First-principles data

Fe-Co-Pt compound Fe$_3$Co$_2$Pt in P$\bar{3}$m1, trigonal, in the Fe$_3$Co$_2$Ni lattice | revTPSS | density of states within about 0.2 eV of the Fermi level: 1.037 states/eV per atom | spin polarisation near the Fermi level: -72.66 % | largest spin moment on one atom: 2.751 μB
SrCdCu2As2 in P-3m1 | rMS-RPBEl | density of states within about 0.2 eV of the Fermi level: 0.125 states/eV per atom
BaAg2GeSSe3 in Cm, -2.25% uniaxial strain along [100], other dimensions held | DFT (PBEsol) | density of states within about 0.2 eV of the Fermi level: 0.012 states/eV per atom | energy relative to the unstrained cell: 1.905 meV/atom | uniaxial stress, positive in tension: -1.022 GPa
Pt-Al-In compound PtAlIn in P4/nmm, tetragonal, +1.5% axial strain in the [100] direction | HSE06 hybrid DFT | density of states within about 0.2 eV of the Fermi level: 0.340 states/eV per atom | energy relative to the unstrained cell: 0.583 meV/atom | uniaxial stress, positive in tension: 0.889 GPa
Ba2Li6In in P-3m1, +3% uniaxial strain along [0001], other dimensions held | DFT-LDA (remark: doubtful: the k-mesh, or the interpolation on it, may be too coarse) | density of states within about 0.2 eV of the Fermi level: 0.606 states/eV per atom | energy relative to the unstrained cell: 1.571 meV/atom | uniaxial stress, positive in tension: 0.741 GPa
ordered Ta$_{0.5}$Nb$_{0.5}$Co$_2$Mo in P$\bar{4}$m2, tetragonal, +1.5% (001) biaxial strain, out-of-plane dimension fixed | DFT (PBEsol) | density of states within about 0.2 eV of the Fermi level: 1.360 states/eV per atom | energy relative to the unstrained cell: 7.885 meV/atom | mean in-plane stress, positive in tension: 7.130 GPa
tin zinc sulfide (Sn$_3$ZnS$_4$) in Pm$\bar{3}$m, cubic | r2SCAN meta-GGA | density of states within about 0.2 eV of the Fermi level: 0.182 states/eV per atom
cobalt palladium nickel silicide (CoPdNi$_2$Si$_4$) in Pm, monoclinic, +3% (001) biaxial strain | r2SCAN meta-GGA | density of states within about 0.2 eV of the Fermi level: 0.266 states/eV per atom | mean in-plane stress, positive in tension: 8.181 GPa
ordered Mg$_{0.2}$Zn$_{0.8}$Se in I4/mmm, tetragonal | DFT-LDA | density of states within about 0.2 eV of the Fermi level: 0.249 states/eV per atom
iridium rhodium germanide (IrRhGe$_4$) in P4/mmm, tetragonal | SCAN | density of states within about 0.2 eV of the Fermi level: 0.373 states/eV per atom
Ta-W compound TaW$_8$ in I4/mmm, tetragonal | OFR2 | density of states within about 0.2 eV of the Fermi level: 0.401 states/eV per atom
potassium tantalum chloride (K$_2$TaCl$_6$) in Fm$\bar{3}$m, cubic, +1% (110) biaxial strain, out-of-plane dimension fixed | DFT-LDA | density of states within about 0.2 eV of the Fermi level: 0.955 states/eV per atom
calcium rhodium chloride (CaRhCl$_6$) in R$\bar{3}$, rhombohedral, applied [0001]–[11$\bar{2}$0] shear of +1.12% | DFT (PBEsol) | density of states within about 0.2 eV of the Fermi level: 0.745 states/eV per atom | energy relative to the unstrained cell: 0.166 meV/atom | shear stress: 0.206 GPa
lanthanum iron germanide (La$_3$Fe$_2$Ge$_4$) in C2/m, monoclinic | DFT (PBEsol) | density of states within about 0.2 eV of the Fermi level: 0.855 states/eV per atom | spin polarisation near the Fermi level: -12.57 % | largest spin moment on one atom: 0.392 μB
V-Mo compound VMo$_7$ in P4/mmm, tetragonal | DFT (PBEsol) | density of states within about 0.2 eV of the Fermi level: 0.551 states/eV per atom
Al2 Fe1 Ir2 Mn1 Ti2 in P$\bar{4}$m2, tetragonal | rVV10 | density of states within about 0.2 eV of the Fermi level: 0.581 states/eV per atom | spin polarisation near the Fermi level: -79.58 % | shear modulus (Hill average): 104.8 GPa | Young's modulus (Hill average): 268.7 GPa | elastic constant C11: 355.8 GPa | elastic constant C12: 115.8 GPa
YRu3AlBi intermetallic in P-6m2 | AM05 | density of states within about 0.2 eV of the Fermi level: 1.069 states/eV per atom | largest spin moment on one atom: 0.000 μB
Pt-Au-Cu compound PtAu$_4$Cu$_3$ in Pmmm, orthorhombic | r2SCAN+SOC | density of states within about 0.2 eV of the Fermi level: 0.319 states/eV per atom
ordered CoPdSb$_{0.5}$As$_{0.5}$ in P4mm, tetragonal | v2-sregTM | density of states within about 0.2 eV of the Fermi level: 0.211 states/eV per atom
Fe4Al3Ge in P4/mmm | HSE06 hybrid DFT (remark: doubtful: the cells may be in different spin or electronic states, so their differences needn't come from the stated change) | density of states within about 0.2 eV of the Fermi level: 0.159 states/eV per atom | spin polarisation near the Fermi level: -5.53 % | largest spin moment on one atom: 1.369 μB
ordered Hf$_{0.5}$Zr$_{1.5}$MoSi$_2$ in Amm2, orthorhombic, -2% (001) biaxial strain | r2SCAN+SOC (remark: doubtful: the average over energy may be far from the value at the Fermi level itself, and can even change the other way) | density of states within about 0.2 eV of the Fermi level: 0.308 states/eV per atom
W-Mo-Ni compound WMo$_2$Ni in P4/mmm, tetragonal | r2SCAN meta-GGA | density of states within about 0.2 eV of the Fermi level: 0.794 states/eV per atom | mean Fermi velocity: 5.215 10⁵ m/s | shear modulus (Hill average): 78.65 GPa | Young's modulus (Hill average): 214.7 GPa | elastic constant C11: 305.5 GPa | elastic constant C12: 244.3 GPa
Cr-Pt-Al compound CrPtAl in P6$_3$/mmc, hexagonal | vdW-DF-cx (remark: not the ground state) | density of states within about 0.2 eV of the Fermi level: 0.642 states/eV per atom | spin polarisation near the Fermi level: 20.69 % | largest spin moment on one atom: 3.114 μB
palladium selenide (PdSe$_2$) in C2/c, monoclinic | LDA (VWN) | density of states within about 0.2 eV of the Fermi level: 0.177 states/eV per atom
Ti2GaN in P63/mmc | DFT-LDA | density of states within about 0.2 eV of the Fermi level: 0.419 states/eV per atom
Hf2Fe6B in Fm-3m | r2SCAN meta-GGA | density of states within about 0.2 eV of the Fermi level: 1.212 states/eV per atom | spin polarisation near the Fermi level: -85.95 % | largest spin moment on one atom: 1.848 μB
La4Al2O in I4/mmm, on the lattice of La4In2O | DFT (PBEsol) | density of states within about 0.2 eV of the Fermi level: 0.965 states/eV per atom | shear modulus (Hill average): 18.30 GPa | Young's modulus (Hill average): 48.57 GPa | elastic constant C11: 98.53 GPa | elastic constant C12: 30.58 GPa | elastic constant C13: 31.71 GPa
molybdenum iridium cobalt silicide (Mo$_4$IrCoSi$_2$) in P$\bar{4}$m2, tetragonal | r2SCAN meta-GGA | density of states within about 0.2 eV of the Fermi level: 0.522 states/eV per atom | spin polarisation near the Fermi level: 64.43 % | shear modulus (Hill average): 69.32 GPa | Young's modulus (Hill average): 190.6 GPa | elastic constant C11: 347.9 GPa | elastic constant C12: 201.0 GPa
MoIr2Co in Cmcm, +1.5% biaxial strain in the (001) plane, other dimensions held | SG4 | density of states within about 0.2 eV of the Fermi level: 0.895 states/eV per atom | energy relative to the unstrained cell: 14.10 meV/atom | mean in-plane stress, positive in tension: 11.11 GPa
In-Sn compound In$_2$Sn$_7$ in P$\bar{3}$1m, trigonal, -0.5% (0001) biaxial strain | r2SCAN meta-GGA | density of states within about 0.2 eV of the Fermi level: 0.417 states/eV per atom | mean in-plane stress, positive in tension: -0.575 GPa
CuAu-type NiPt, -1.2% (100) biaxial strain | DFT (PBEsol) | density of states within about 0.2 eV of the Fermi level: 1.571 states/eV per atom | mean Fermi velocity: 3.092 10⁵ m/s | spin polarisation near the Fermi level: -34.21 % | largest spin moment on one atom: 0.632 μB | energy relative to the unstrained cell: 4.637 meV/atom | mean in-plane stress, positive in tension: -4.778 GPa; vs measured: unstrained Ni0.5Pt0.5 (alloy, Fm-3m): ordered moment = 0.28 μB (for Ni, magnetic diffuse neutron scattering)
C1 N4 Nb1 Ti4 in R3m, rhombohedral | BEEF-vdW | density of states within about 0.2 eV of the Fermi level: 0.414 states/eV per atom